Calculated properties

Task: estimate the DFT (PBEsol) result for a neutral Zn vacancy in CsTlZn2Sb2 (P-3m1) (24-atom cell, from the pure elements).
Answer: defect formation enthalpy ΔHf 1.18 eV

Task: estimate the DFT (PBEsol) result for Mn substituting for W (site 1 of 2) in MgW4Ir5 (P4/mmm) (1 in 16) (remark: doubtful).
Answer: net spin magnetization integrated over the cell 0.970 μ_B

Task: estimate the TM result for a 2D sheet of monoclinic NbSn₂S₄Se₂ (C2/m) (2 layers thick).
Answer: D(E) averaged from about 0.2 eV below to about 0.2 eV above EF 0.232 states/eV per atom

Q: What does r2SCAN meta-GGA give for a Sn-for-Sb substitution (Sn_Sb) (4-fold site) in tetragonal La₂IrNi₄Sb₃ (P4̄m2) (8.33% Sn substitution)?
A: The D(E) averaged from about 0.4 eV below to about 0.4 eV above EF is 0.848 states/eV per atom.

Task: estimate the N12-SX result for triclinic Na₃LiWO₅ (001) (P1̄) (thickness t = 14.1 Å) (remark: doubtful: it includes the strain energy of another functional's geometry).
Answer: surface energy σ 0.55 J/m^2

Task: estimate the DFT-LDA result for an As-for-Sn substitution (As_Sn) in rhombohedral Fe₂TlSnO₆ (R3) (substitution level 1/4) (remark: doubtful: it includes the strain energy of another functional's geometry).
Answer: ΔE_sub 2.12 eV

Task: estimate the DFT (PBEsol) result for hexagonal La₆In₂Sb (P6̄2m).
Answer: E_f -0.51 eV atom⁻¹

Q: What does HSE12s give for orthorhombic AgHS (110) (Ama2) (thickness t = 4.3 Å)?
A: The theoretical bandgap is 3.76 eV.

Task: estimate the PET-MAD-S 1.6 (machine-learned potential) result for Pd substituting for Rh in RhSn2 (I4/mcm) (1 in 8).
Answer: ΔE_sub 0.25 eV

Q: What does r2SCAN meta-GGA give for a neutral Se-on-S antisite defect (Se_S) (site 3 of 3) in monoclinic Mg₂Pb₂S₃Se (Pm) (32-atom supercell, referenced to the pure elements)?
A: The defect formation enthalpy ΔHf is 0.30 eV.

Q: What does MS0 give for orthorhombic InGa₃AlP₅ (100) (Imm2) (thickness t = 7.8 Å) (remark: doubtful: it includes the strain energy of another functional's geometry)?
A: The surface energy σ is 0.86 J/m^2.

Task: estimate the r2SCAN meta-GGA result for triclinic BaLa₈Ir₄ (P1̄).
Answer: D(E) averaged from about 0.4 eV below to about 0.4 eV above EF 0.885 states/eV per atom

Task: estimate the DFT-LDA result for the (100) surface of RbAgGaF6 (C2) (11.5 Å film).
Answer: E_vac − E_CBM 7.55 eV

Q: What does SevenNet-l3i5 (machine-learned potential) give for cubic Sr₄Ag₃AuBi₄ (P4̄3m)?
A: The Hill shear modulus is 8.11 GPa, the isotropic Young's modulus in the Voigt–Reuss–Hill (VRH) scheme is 22.91 GPa, the highest Γ-point phonon frequency of the simulation cell is 117.2 cm^-1, the mixing enthalpy with respect to F4̄3m SrAuBi and F4̄3m SrAgBi is -9.244 meV atom⁻¹, the Hill-averaged Poisson ratio is 0.412 and the longitudinal sound velocity vl (polycrystalline) is 2.672 km/s.

Q: What does DFT (PBEsol) give for a neutral Al vacancy defect (Vac_Al) (site 1 of 3) in tetragonal CoPtNi₃Al₃ (P4mm) (32-atom supercell, referenced to the pure elements)?
A: The defect formation enthalpy ΔHf is 2.44 eV.

Q: What does optPBE-vdW give for Ga substituting for Zn in Sr5Mg4Zn (P4/mmm) (1 in 4)?
A: The D(E) averaged from about 0.4 eV below to about 0.4 eV above EF is 0.847 states/eV per atom.

Q: What does r2SCAN+D3(BJ) give for monoclinic SbAsAg₂Se₄ (P2/m)?
A: The V/N is 22.2 Å³ per atom.

Task: estimate the DFT (PBEsol) result for a neutral Co-on-vanadium antisite defect (Co_V) (next to 1 Co and 13 V) in tetragonal V₈Co (I4/mmm) (27-atom simulation cell, Co-rich chemical potentials).
Answer: defect formation enthalpy ΔHf -0.63 eV

Q: What does DFT-LDA give for cubic perovskite potassium niobium oxide?
A: The V/N is 12.4 Å³ per atom.
In the lab, KNbO3 (P4mm) shows a volume of 12.98 Å³/atom (diffraction).

Q: What does r2SCAN meta-GGA give for MgPd2Zn (P4/mmm)?
A: The D(E) averaged from about 0.2 eV below to about 0.2 eV above EF is 0.246 states/eV per atom and the mean Fermi speed is 9.879 10⁵ m/s.

Q: What does r2SCAN+D3(BJ) give for a neutral Br vacancy defect (Vac_Br) (site 2 of 2) in rhombohedral Ga₂PbBr₆ (R3) (36-atom supercell, referenced to the pure elements)?
A: The defect formation enthalpy ΔHf is 2.97 eV.

Task: estimate the HSE06 hybrid DFT result for rhombohedral indium sesquioxide (112̄0) (thickness t = 8.3 Å).
Answer: ionisation energy 7.53 eV
Experimentally, In2O3 (Ia-3) has an ionisation energy of 8.15 eV.

Task: estimate the DFT (PBEsol) result for tetragonal VNiGa₂ (P4/mmm).
Answer: stiffness matrix element C13 156.1 GPa, stiffness matrix element C33 201.8 GPa, stiffness matrix element C44 110.4 GPa, Hill-averaged Poisson ratio 0.330, longitudinal sound velocity vl (polycrystalline) 5.693 km/s and shear sound speed (polycrystalline) 2.871 km/s

Task: estimate the TM result for a W-for-vanadium substitution (W_V) in trigonal Ta₅VCN₅ (P3m1) (substitution level 1/4).
Answer: D(E) averaged from about 0.4 eV below to about 0.4 eV above EF 0.238 states/eV per atom

Q: What does PBEsol+SOC give for cubic ScCo (110) (Pm3̄m) (thickness t = 6.5 Å) (remark: doubtful: it includes the strain energy of another functional's geometry)?
A: The surface energy σ is 1.99 J/m^2.

Q: What does HSEsol give for a (112̄0) slab of Pt₇Ni₂ (~7 Å thick ({211} of the parent cubic lattice), outermost Pt replaced by Au)?
A: The net magnetic moment μ is 0.45 μ_B/atom.

Q: What does DFT-LDA give for a Ge-for-Si substitution (Ge_Si) in linzhiite (iron disilicide) (substitution level 1/16)?
A: The D(E) averaged from about 0.4 eV below to about 0.4 eV above EF is 0.425 states/eV per atom.

Task: estimate the DFT (PBEsol) result for Mg3Y3AuCu2 (P-62m).
Answer: V/N 21.2 Å³ per atom

Q: What does HSE06 hybrid DFT give for a Tl-for-Hg substitution (Tl_Hg) (site 2 of 2) in tetragonal ordered Hg₀.₇₅Zn₀.₂₅Se (I4̄2m) (substitution level 1/12) (remark: doubtful: it includes the strain energy of another functional's geometry)?
A: The ΔE_sub is 0.58 eV.

Task: estimate the DFT (PBEsol) result for monoclinic Fe₂Zr₂CSi₂ (C2/m).
Answer: theoretical bandgap 0.00 eV

Task: estimate the DFT (PBEsol) result for cubic TiNiCuAl (F4̄3m).
Answer: incompressibility 165 GPa

Task: estimate the r2SCAN meta-GGA result for a Se-for-Br substitution (Se_Br) in tetragonal Rb₂CdCl₂Br₂ (I4/mmm) (substitution level 1/10).
Answer: theoretical largest spacing between adjacent energy levels near the Fermi level 2.351 eV and theoretical E_gap (HOMO-LUMO) 0.000 eV